According to LDA+SOC, Th2As2Se (P-3m1) has a cell volume per atom of 26.0 Å^3/atom.

According to GGA-PBEsol, orthorhombic ordered In0.25Al0.75P0.25As0.75 (#25) (-1% uniaxial strain along [010]) has a calculated E_gap of 1.10 eV.

According to GGA-PBEsol, monoclinic AuBa2CuO4 (#12) has an incompressibility of 81 GPa.

At the HSE level, tetragonal cadmium orthosilicate (#122) (remark: doubtful: it includes the strain energy of another functional's geometry) shows a formation enthalpy of -1.93 eV atom⁻¹.

At the rVV10 level, monoclinic bismuth selenochloride (#11) shows a softest optical mode frequency at q = 0 (negative if unstable) of 37.03 1/cm.

At the r2SCAN+SOC level, orthorhombic Ca2FeO3 (#71) (on the lattice of Sr2FeO3) shows a net spin moment of 0.57 μB per atom.

According to HSE06+D3, monoclinic AlBr2 (#12) (on the lattice of GaBr2) (remark: without LO-TO splitting) has a highest-frequency Γ mode without LO–TO splitting of 487 1/cm.

At the r²SCAN level, rhombohedral ordered Mg0.25Hg0.75S0.5Te0.5 (#160) (+1% biaxial strain in the (0001) plane) shows a cell parameter a of 4.446 angstrom, a lattice constant c of 42.78 angstrom, a volumetric mass density of 6.433 g/cm^3, an average distance from each atom to its closest neighbor of 2.652 angstrom, a min. S–1NN distance of 2.548 angstrom and a longest S–neighbour distance in the first coordination sphere of 2.661 angstrom.

According to HSE, tetragonal AgNPtSr2 (#123) has a calculated E_gap of 0.00 eV.

According to HSE, hexagonal Pd3SrZn2 (#191) has a cell volume per atom of 18.7 Å^3/atom.

At the WC level, orthorhombic molybdenum trisulfide (#74) shows an electronic density of states near the Fermi level (within about 0.2 eV) of 0.711 states/eV per atom.

According to GGA-PBEsol, orthorhombic AlAuSeTe (#24) has a formation enthalpy of -0.32 eV atom⁻¹.

At the SevenNet-l3i5 (machine-learned potential) level, tetragonal CdGaNi2 (#123) shows a softest optical mode frequency at q = 0 (negative if unstable) of 89.21 1/cm.

At the WC level, hexagonal BaCu3Pt2 (#191) shows an electronic density of states near the Fermi level (within about 0.2 eV) of 0.351 states/eV per atom.

According to GGA-PBEsol, tetragonal CLiNiRh2 (#123) (on the lattice of MgRh2NiC) has a net spin moment of 0.00 μB per atom.

According to HSEsol, orthorhombic MoPt2Si3Zr3 (#38) has a calculated E_gap of 0.00 eV.

At the r2SCAN+SOC level, orthorhombic Ag3Sb (#59) (+0.75% biaxial strain in the (010) plane) shows a cell volume per atom of 19.6 Å^3/atom. As measured, unstrained Ag3Sb (Pmmn) has a volume of 19.03 Å³/atom (diffraction).

According to r²SCAN, hexagonal B6V2Zr (#191) has a calculated E_gap of 0.00 eV.

At the PET-OMAD-S (machine-learned potential) level, Sc2O3 (R-3) shows an incompressibility of 144 GPa. Measurements on Sc2O3 (Ia-3) find a bulk modulus of 189 GPa (powder, equation of state).

At the r²SCAN level, rhombohedral CdHg6Se5Te2 (#160) shows a softest optical mode frequency at q = 0 (negative if unstable) of 13.44 1/cm.

According to GGA-PBEsol, rhombohedral ordered Mg0.2Cd0.2Zn0.6S (#160) (+1% uniaxial strain along [1-100]) has a static dielectric constant κ of 8.8.

At the GGA-PBEsol level, triclinic Cs2O5S2 (#1) (remark: doubtful) shows an electron effective mass of 3.08 m₀.

At the GGA-PBEsol level, monoclinic Cd2PbSe4Zn (#6) (+1.2% biaxial strain in the (001) plane) (remark: without LO-TO splitting) shows a highest-frequency Γ mode without LO–TO splitting of 214 1/cm.

At the r²SCAN level, rhombohedral GaNTi2 (#166) shows an electronic density of states near the Fermi level (within about 0.2 eV) of 0.404 states/eV per atom and an average Fermi velocity of 3.559 10⁵ m/s.